Simulation summary

formula  symmetry  system  functional  computed energy band gap [eV]  measured
GeSe  -  freestanding sheet  DFT (PBEsol)  1.12  -
ordered W0.5Mo0.5S2  -  freestanding sheet  r2SCAN meta-GGA  1.79  -
HfZrN2Cl2  -  sheet  DFT (PBE)  2.15  -
InGaP2  Cm  -  DFT (PBE)  0.84  InGaP2 (phase not stated): band gap 1.8 eV
HGaO2  Pmn21  on the lattice of HAlO2  PBE0@PBE  6.67  HGaO2 (Pnma): band gap 4.9 eV (nanostructure, UV-vis absorption)
WMoO4  P-6m2  -2% biaxial strain in the (0001) plane  HSE06@PBE  1.73  -
CuF2  -  freestanding sheet, on the lattice of AgF2  r2SCAN meta-GGA  1.02  -
IrTaBa2O6  P4/mmm  +4.5% biaxial strain in the (001) plane  DFT-LDA  0.00  -
Ca3Cd8  Im-3m  -  DFT (PBEsol)  0.00  -
Al3P2As  P3m1  -  r2SCAN0  2.92  -
BiSn2ScO6  P4/mmm  -  DFT-LDA  0.00  -
rock-salt LaSe  Fm-3m  -  rSCAN  0.00  band gap 0 eV (NaCl type, a metal, no gap)